Simulation summary

- beta-K2SO4-type barium orthosilicate, Na(Ba) (20-fold site), 1 in 8: HSE calculated largest eigenvalue gap in the neighborhood of the Fermi level 5.263 eV, calculated E_LUMO − E_HOMO 0.293 eV, total magnetic moment per cell 1 μB, maximum spin magnetic moment on a single atom 0.506 μB
- TlWOBr4 (C2/m): r2SCAN+rVV10 density of electronic states g(E) within roughly 0.4 eV on either side of the Fermi level 0.568 states/eV per atom
- NbS2Br2 (C2/m), atomically thin sheet, 3 layers: HSE06+D3 cleavage energy Ecl 0.20 J/m^2
- Ag6ZrSnSe8 (Amm2): DFT-LDA (remark: doubtful: it includes the strain energy of another functional's geometry) heat of formation -0.22 eV atom⁻¹
- 3R-NbSe2 (R3m), Cl substituting for Se (site 1 of 2), 1 in 32: r2SCAN+D3(BJ) (remark: doubtful: the cells may differ in a second way, such as a distortion that only some of them made, so their differences needn't come from the stated change) substitution energy E_sub -1.26 eV
- calcium nitride hydride (Ca2NH) (Fd-3m), neutral V(N), 32-atom cell: TASK total magnetic moment per cell 1 μB, maximum spin magnetic moment on a single atom 0.028 μB
- Ga8TeSe3S4 (P1), Br(Se) (site 2 of 3), 1 in 6: mBEEF (remark: doubtful: it includes the strain energy of another functional's geometry) substitution energy E_sub 1.29 eV
- Ti3Ge (Pm-3n), neutral Ti vacancy, 32-atom cell, Ge-rich: r2SCAN+SOC defect formation enthalpy ΔHf 0.78 eV
- HfPd5In4 (P4/mmm), (101) surface, 9.7 Å film: r²SCAN surface energy 1.40 J/m^2
- ZnNi4Mg (F-43m): HISS density of electronic states g(E) within roughly 0.4 eV on either side of the Fermi level 0.571 states/eV per atom
- Zr2O (P-3m1): DFT-LDA density of electronic states g(E) within roughly 0.4 eV on either side of the Fermi level 0.409 states/eV per atom
- Zn2SrP2 (I4/mmm), Cu(Zn), 1 in 10: r2SCAN+SOC calculated E_LUMO − E_HOMO 0.000 eV
- Ga (Cmcm): GGA-PBEsol mean atomic volume 18.2 Å3/atom [measured: volume 18.68 Å³/atom (257 K, diffraction)]
- Zn3Be2SSe4 (I-4m2): r2SCAN+rVV10 mean atomic volume 19.6 Å3/atom
- Li2TiTeO6 (R3), Ta substituting for Ti, 1 in 4: TM (remark: doubtful: it includes the strain energy of another functional's geometry) substitution energy E_sub 0.87 eV
- Pt6Hf4CdMg3 (Pm): GGA-PBEsol (remark: doubtful: it relaxed to a cell whose proportions differ from the given one's by over 8%) energy of mixing ΔE_mix (reference states: Mg2Hf2Pt3 and Cd2Hf2Pt3, both in space group R3m) 8.446 meV per atom
- ZnZr2N (R-3m), (11-20) surface, 8.1 Å film: HSE density of electronic states g(E) within roughly 0.2 eV on either side of the Fermi level 0.433 states/eV per atom
- Sn2MoO6 (P42/mnm): MACE-MPA-0 (machine-learned potential) lowest Γ-point phonon frequency excluding acoustic modes (imaginary reported as negative) 96.14 cm-1
- RhRuSrP2 (I-4m2), Zr(Sr), 1 in 5: r²SCAN a-axis length 3.956 angstrom, cell parameter along the c axis 11.50 angstrom, average nearest-neighbor distance at the 16-coordinate dopant site 3.374 angstrom, relative variation of the volume per atom -3.071 %
- Mo5WTa6 (C2/m), Hf(Mo) (site 3 of 3), 1 in 10: HSE (remark: doubtful: it includes the strain energy of another functional's geometry) substitution energy E_sub 1.02 eV
- rock-salt lead telluride, (110) surface, 13.7 Å film: r2SCAN+rVV10 E_vac − E_CBM 3.88 eV [measured: PbTe (Fm-3m): electron affinity 4.6 eV (photoemission)]
- Ru2MnNb (P4/mmm), Re(Mn), 1 in 8: GGA-PBEsol density of electronic states g(E) within roughly 0.4 eV on either side of the Fermi level 0.726 states/eV per atom, spin polarization P close to the Fermi level 12.29 %, total magnetic moment per cell 26.45 μB, maximum spin magnetic moment on a single atom 3.337 μB
- ScSbNi2O6 (R3): r²SCAN a-axis length 5.163 angstrom, cell parameter along the c axis 14.06 angstrom [measured: a = 5.168, c = 14.012 Å (trigonal corundum-related Ni3TeO6 type, 295 K, hexagonal setting, X-ray powder diffraction)]
- BaPtBi (P63/mmc), (11-20) surface, 4.7 Å film: r²SCAN E_vac − EF 3.53 eV
- AlV4C2P (P-6m2), (11-20) surface, 4.4 Å film: PBEsol+DMFT largest screened d-shell local moment in the paramagnetic phase 0.262 μB, instantaneous d-shell moment (maximum over sites) 1.819 μB, m*/m_band 1.225
- GaIr2Ta, (100)-oriented film, about 8 Å thick ({110} on the underlying tetragonal axes), with Si for the outermost Ga: r²SCAN E_vac − EF 5.01 eV
- HgZnSe2 (Pna21): MACE-MPA-0 (machine-learned potential) (remark: without LO-TO splitting) top zone-centre optical mode 195 cm-1
- SnS2 (I41/amd), Na substituting for Sn, 1 in 8: r²SCAN a-axis length 7.375 angstrom, cell parameter along the c axis 10.95 angstrom, average nearest-neighbor distance at the 6-coordinate dopant site 3.018 angstrom, relative variation of the volume per atom 4.447 %
- Ni2Co (I41/amd), (001) surface, 20.7 Å film: r²SCAN surface energy 2.52 J/m^2
- wolframite-type NiMoO4 (P2/c), Zr substituting for Ni, 1 in 4: r²SCAN (remark: not the ground state) a-axis length 4.687 angstrom, unit-cell edge length b 5.644 angstrom, cell parameter along the c axis 4.939 angstrom, average nearest-neighbor distance at the 6-coordinate dopant site 2.095 angstrom, relative variation of the volume per atom 3.804 %
- Cs2NbSBr5 (I4mm), neutral Br-on-S antisite, 36-atom cell: optB86b-vdW total magnetic moment per cell 0.994 μB, maximum spin magnetic moment on a single atom 0.702 μB
- Zn3WZr4 (P4/mmm), (110) surface, 9.5 Å film: HSE E_vac − EF 4.24 eV